Computed values

[HSE06+D3] Hf2SnSSe5 (P3m1), -2% isotropic strain within the (0001) plane: volume = 25 Å³/atom
[PET-OMat-S (machine-learned potential)] hafnium niobium oxide HfNbO4 (P-42_1m): volume = 13 Å³/atom
[DFT (PBEsol)] cesium potassium gallium fluoride Cs2KGaF6 (Fm-3m), +2% uniaxial strain parallel to [001]: volume = 18 Å³/atom
[MACE-MPA-0 (machine-learned potential)] rock-salt mercury telluride, under an applied pressure of 1 GPa: volume = 29 Å³/atom; vs experiment: HgTe (F-43m) at ambient pressure: volume 33.85 Å³/atom (diffraction)
[N12] fluorite zirconia: volume = 11 Å³/atom; vs experiment: volume 10.99 Å³/atom (diffraction)
[DFT (PBEsol)] yttrium silver antimonide YAg3Sb2 (P-3m1): volume = 22 Å³/atom
[BEEF-vdW] vysotskite (PdS) (P42/m): volume = 18 Å³/atom; vs experiment: volume 17.07 Å³/atom (diffraction)
[HSE06 hybrid DFT] sodium zinc titanium telluride Na2ZnTiTe4 (I-4): volume = 35 Å³/atom
[r2SCAN+rVV10] Ta2MoSe2Te4 (P3m1): volume = 26 Å³/atom
[DFT (PBEsol)] V-Zn-Cd-Pb compound VZnCd2Pb3 (C2/m) (remark: not the ground state): volume = 24 Å³/atom
[HSE06 hybrid DFT] LaPtSbO6 (P312), -2.4% isotropic strain within the (10-10) plane: volume = 13 Å³/atom
[DFT (PBEsol)] CuZn5 (Cmmm): volume = 13 Å³/atom
[PET-OMat-S (machine-learned potential)] HfFe4Zr (F-43m): volume = 14 Å³/atom
[r2SCAN meta-GGA] ordered Mg0.5Zn0.5Te (Pmn2_1), +1% uniaxial strain parallel to [100]: volume = 31 Å³/atom
[PET-OMat-S (machine-learned potential)] FeSeO (P2_1/c), under an applied pressure of 5 GPa: volume = 15 Å³/atom
[DFT (PBEsol)] ytterbium nickel oxide YbNi2O4 (C2/m): volume = 11 Å³/atom
[EAM (force field)] Pd8Ni3Pt (P1), +0.8% uniaxial strain along [100]: volume = 14 Å³/atom
[HSE06 hybrid DFT] monoclinic AlNbO4 (C2/m), -0.75% uniaxial strain along [010]: volume = 12 Å³/atom
[PET-OMat-S (machine-learned potential)] Pb2SeS3 (Pmc21): volume = 25 Å³/atom
[HSE12s] lithium gold antimonide Li4Au3Sb (I4/mmm): volume = 16 Å³/atom
[EAM (force field)] Ni-Al compound NiAl4 (I4/m), +2.4% isotropic strain within the (001) plane: volume = 15 Å³/atom
[GFN1-xTB (tight binding)] SbAl7P2As6 (Pm): volume = 21 Å³/atom
[r2SCAN meta-GGA] rubidium copper gold oxide Rb4CuAu3O8 (Cm), under an applied pressure of 1 GPa: volume = 20 Å³/atom
[MACE-MPA-0 (machine-learned potential)] Rh-Cu compound RhCu7 (P-6m2), under an applied pressure of 7.5 GPa: volume = 13 Å³/atom